{"formula": "lithium iron dioxide (LiFeO2)", "sg": "Pmc2_1", "xc": "r2SCAN+U", "volume [Å³ per atom]": 10.9}
{"formula": "lanthanum(III) iodide (LaI3)", "sg": "Cmcm", "xc": "HSE06", "calculated Eg (direct) [eV]": 3.01}
{"formula": "rhombohedral silver tantalate", "sg": "R3c", "xc": "PBE", "formation enthalpy [eV per atom]": -1.98}
{"formula": "Ba2CoF6", "sg": "I4/mmm", "xc": "r2SCAN", "calculated Eg [eV]": 1.74}
{"formula": "NaLuW2O8", "sg": "Cmm2", "case": "no spin", "xc": "r2SCAN", "volume [Å³ per atom]": 12.3}
{"formula": "Li3Lu3Sn2Ge", "sg": "P-62m", "case": "no spin", "xc": "r2SCAN", "ρ [g/cc]": 7.32, "atomization energy per atom [eV per atom]": 3.79, "N(EF) [per eV per atom]": 0.03}
{"formula": "URhGa2", "sg": "Cmcm", "xc": "r2SCAN", "remark": "the magnetic order is undecided", "magnetic moment [μB/atom]": 0.00}
{"formula": "tetralithium silicate (Li4SiO4)", "sg": "Cmcm", "xc": "PBE", "magnetic moment [μB/atom]": 0.00}
{"formula": "LaTiOsO6", "sg": "P2/c", "xc": "r2SCAN", "magnetic moment [μB/atom]": 0.00}
{"formula": "LaTiBO5", "sg": "P3_1", "xc": "r2SCAN", "magnetic moment [μB/atom]": 0.00}
{"formula": "CsTlF4", "sg": "P4/mmm", "xc": "PBE", "calculated Eg [eV]": 2.20}
{"formula": "Sr2CrGeO6", "sg": "P4/mmm", "xc": "r2SCAN+U", "volume [Å³ per atom]": 11.1}
{"formula": "SrBe2(PO4)2", "sg": "P-3", "xc": "G0W0 with the Bethe-Salpeter equation (from r2SCAN)", "remark": "estimated for the indirect exciton, with the direct one at 8.58 eV", "calculated optical bandgap at the G0W0/BSE level [eV]": 8.25}
{"formula": "Hf5CrTe2", "sg": "I4/mcm", "xc": "r2SCAN+rVV10", "ρ [g/cc]": 12.05, "atomization energy per atom [eV per atom]": 5.64, "N(EF) [per eV per atom]": 0.606}
{"formula": "K2LaIrO6", "sg": "Fm-3m", "xc": "r2SCAN", "N(EF) [per eV per atom]": 0.509}
{"formula": "Cs2PbMnF6", "sg": "Fm-3m", "xc": "r2SCANh", "calculated Eg (direct) [eV]": 4.59, "ρ [g/cc]": 5.64}
{"formula": "hexagonal YPdAl", "xc": "PBEsol", "magnetic moment [μB/atom]": 0.00}
{"formula": "Li4MgP2", "sg": "Pmm2", "xc": "r2SCAN", "volume [Å³ per atom]": 15.4}
{"formula": "GaMoO(PO4)2", "sg": "P4cc", "xc": "r2SCAN+U", "formation enthalpy [eV per atom]": -2.32}
{"formula": "B82-Zr2Al", "sg": "P63/mmc", "xc": "r2SCAN", "magnetic moment [μB/atom]": 0.00}
{"formula": "NiCoPt2O6", "sg": "Cmmm", "xc": "r2SCAN+U", "magnetic moment [μB/atom]": 0.00}
{"formula": "Gd2Mo2C3", "sg": "C2/m", "xc": "r2SCAN", "magnetic moment [μB/atom]": 0.00}
{"formula": "HoAu3", "sg": "P6_3/mmc", "xc": "PBE", "ρ [g/cc]": 15.60, "ΔE vs. competing phases [meV atom⁻¹]": 40, "N(EF) [per eV per atom]": 0.40}
{"formula": "ThUF9", "sg": "P422", "xc": "r2SCAN", "ρ [g/cc]": 7.70, "atomization energy per atom [eV per atom]": 5.77}
{"formula": "K2Mg4Cd13", "sg": "R3m", "xc": "r2SCAN", "volume [Å³ per atom]": 24.0}
{"formula": "molybdenum hemicarbide (Mo2C)", "sg": "Pbcn", "xc": "r2SCAN", "modulus of elasticity in shear [GPa]": 157, "elastic modulus [GPa]": 402, "observed": "shear modulus 139 GPa (ultrasonic pulse-echo), Young's modulus 351 GPa (ultrasonic pulse-echo)"}
{"formula": "YWCo3B4", "sg": "P2_1/m", "xc": "r2SCAN", "ρ [g/cc]": 8.80, "ΔE vs. competing phases [meV atom⁻¹]": 159, "atomization energy per atom [eV per atom]": 5.99, "N(EF) [per eV per atom]": 0.45}
{"formula": "ErPd2Pb", "sg": "Fm-3m", "xc": "r2SCAN", "ρ [g/cc]": 12.42, "ΔE vs. competing phases [meV atom⁻¹]": 18, "N(EF) [per eV per atom]": 0.44}
{"formula": "LaAu2", "sg": "P-62m", "case": "no spin", "xc": "r2SCAN", "modulus of elasticity in shear [GPa]": 23, "elastic modulus [GPa]": 63}
{"formula": "Zn3Mn5O12", "sg": "P1", "xc": "PBE", "maximum magnetic moment on an individual atom [Bohr magnetons]": 3.58, "saturation magnetization [T]": 0.00, "magnetic energy difference ΔE = E_other − EFM (lowest-energy other order) [meV per magnetic atom]": -67}
{"formula": "BiCuTeBr2", "sg": "P3m1", "xc": "HSEsol", "calculated Eg [eV]": 1.63}
{"formula": "KSiBO4", "sg": "Cm", "xc": "r2SCAN", "magnetic moment [μB/atom]": 0.00}